Simulation summary

Q: What does DFT (PBEsol) give for the (10-10) surface of wurtzite InN in P63mc (15.3 Å film)?
A: The mean distance to the nearest neighbour is 2.118 Å, the distance between the film's outermost nuclei is 13.30 Å and the shortest distance between two atoms is 2.039 Å.

Q: What does PBE+D3(BJ) give for SeS11 in No. 5 (remark: doubtful)?
A: The lattice constant a is 14.96 Å and the lattice constant b is 8.601 Å.

Q: What does DFT (PBEsol) give for Tl2ClBr in R-3m (remark: doubtful)?
A: The mean electron mass is 0.30 m_e.

Q: What does PET-OMat-S (machine-learned potential) give for an Y2Sc2AlPN4(010) slab in No. 44 (thickness t = 6.8 Å)?
A: The surface energy is 1.04 J/m2.

Task: estimate the DFT (r2SCAN) result for a trisodium orthovanadate(100) slab in No. 121 (thickness t = 7.5 Å).
Answer: ionization energy 5.77 eV

Q: What does hybrid DFT (HSE06) give for a wurtzite aluminum monophosphide(11-20) slab (thickness t = 11.7 Å)?
A: The calculated band gap is 2.60 eV.
As measured, bulk AlP (phase not stated) has a band gap of 2.5 eV (indirect, at low temperature).

Q: What does HSE06@PBE give for a sheet of SnGeSb4Te8 in C2/m (2 layers)?
A: The electron affinity is 4.07 eV.

Q: What does DFT (PBE) give for the (100) surface of MnVSi2 in P21 (4.6 Å film)?
A: The net moment is 0.00 μB/atom.

Task: estimate the DFT (PBEsol) result for P_Sb (6-fold site) in Fe2InSb in No. 187 (doped with 11.1% phosphorus).
Answer: density of states within about 0.4 eV of the Fermi level 0.855 states/eV per atom, spin polarisation near the Fermi level -28.69 %, net spin moment of the cell 33.57 μB and largest spin moment on one atom 2.081 μB

Task: estimate the DFT (LDA) result for Vac_O^0 in rutile manganese(IV) oxide (24-atom host supercell).
Answer: density of states within about 0.4 eV of the Fermi level 0.321 states/eV per atom, spin polarisation near the Fermi level -5.52 %, net spin moment of the cell 0.109 μB and largest spin moment on one atom 3.244 μB

Task: estimate the DFT (PBEsol) result for a L12 TiCo3(111) slab in No. 221 (thickness t = 8.2 Å).
Answer: work function 4.90 eV

Q: What does DFT (PBE) give for Zn2SnGeO6 in No. 46?
A: The mean electron mass is 0.31 m_e.

Q: What does DFT (r2SCAN) give for a CoCuAl2(010) slab in No. 65 (thickness t = 5.6 Å) (remark: doubtful: it includes the strain energy of another functional's geometry)?
A: The surface energy is 2.09 J/m2.

Q: What does DFT (r2SCAN) give for a Zr2Ir(101) slab in No. 140 (thickness t = 10.6 Å)?
A: The surface energy is 1.88 J/m2.

Q: What does PET-MAD-S 1.6+D3(BJ) (machine-learned potential) give for In2TeSe in Cm?
A: The volume is 32.4 Å³/atom.

Q: What does DFT (PBE) give for a neutral vanadium-on-Ta antisite in VTaSe4 in No. 187 (biaxially strained by -0.8% in the (0001) plane, cell of 24 atoms)?
A: The density of states within about 0.4 eV of the Fermi level is 0.497 states/eV per atom, the spin polarisation near the Fermi level is -14.22 %, the net spin moment of the cell is 5.301 μB and the largest spin moment on one atom is 1.392 μB.

Q: What does DFT (PBE) give for TaNbC2 in P-6m2?
A: The elastic constant C13 is 129.7 GPa, the elastic constant C33 is 718.7 GPa and the elastic constant C44 is 59.55 GPa.

Q: What does LDA+U give for a magnesium metavanadate(110) slab in No. 12 (thickness t = 6.5 Å)?
A: The ionization energy is 7.59 eV.

Task: estimate the SevenNet-0 (machine-learned potential) result for Sn2GeSiO8 in Pm.
Answer: shear modulus (Hill average) 102.6 GPa and Young's modulus (Hill average) 265.1 GPa

Task: estimate the DFT (r2SCAN) result for the (11-20) surface of TaNbCN in P3m1 (9.0 Å film).
Answer: density of states within about 0.2 eV of the Fermi level 0.522 states/eV per atom

Q: What does MACE-MPA-0 (machine-learned potential) give for a LaPt2GeSi(100) slab in No. 129 (thickness t = 6.5 Å)?
A: The surface energy is 1.05 J/m2.

Q: What does DFT (LDA) give for a WC-type molybdenum monophosphide(11-20) slab (thickness t = 11.2 Å)?
A: The work function is 4.83 eV.

Task: estimate the PET-OMat-S (machine-learned potential) result for NbW3S5Te3 in No. 8 (remark: doubtful: it includes the strain energy of another functional's geometry).
Answer: energy of formation -0.58 eV/atom

Q: What does RPBE give for a two-dimensional crystal of Zr4TeS3Se4 (remark: doubtful)?
A: The ionization energy is 5.54 eV.

Task: estimate the MACE-MPA-0 (machine-learned potential) result for Mg in Cmcm.
Answer: volume 22.8 Å³/atom
As measured, Mg (P63/mmc) has a volume of 23.24 Å³/atom (diffraction).

Q: What does DFT (PBEsol) give for a chromium tetraboride(110) slab in No. 71 (thickness t = 9.7 Å) (remark: doubtful)?
A: The work function is 5.33 eV.

Task: estimate the DFT (PBEsol) result for N_O (3-fold site) in Cs2PbO3 in No. 63 (doped with 5.56% nitrogen).
Answer: net spin moment of the cell 1 μB and largest spin moment on one atom 0.596 μB

Q: What does HSE03 give for VNbO4 in No. 51?
A: The net moment is 0.33 μB/atom.

Task: estimate the DFT (PBEsol) result for an epsilon-iron monosilicide(001) slab in No. 198 (thickness t = 6.6 Å) (remark: doubtful).
Answer: work function 4.70 eV

Task: estimate the DFT (PBEsol) result for a CuSn4(110) slab in No. 68 (thickness t = 5.5 Å).
Answer: mean distance to the nearest neighbour 2.660 Å, distance between the film's outermost nuclei 4.480 Å and shortest distance between two atoms 2.640 Å

Task: estimate the DFT (PBEsol) result for a brookite titanium(IV) oxide(010) slab in No. 61 (thickness t = 13.8 Å).
Answer: electron affinity 5.48 eV
Experiment gives TiO2 (rutile, P42/mnm) an electron affinity of 4 eV.

Q: What does DFT (r2SCAN) give for a zinc-blende gallium mononitride(110) slab in No. 216 (thickness t = 4.8 Å) (remark: doubtful: it includes the strain energy of another functional's geometry)?
A: The surface energy is 2.06 J/m2.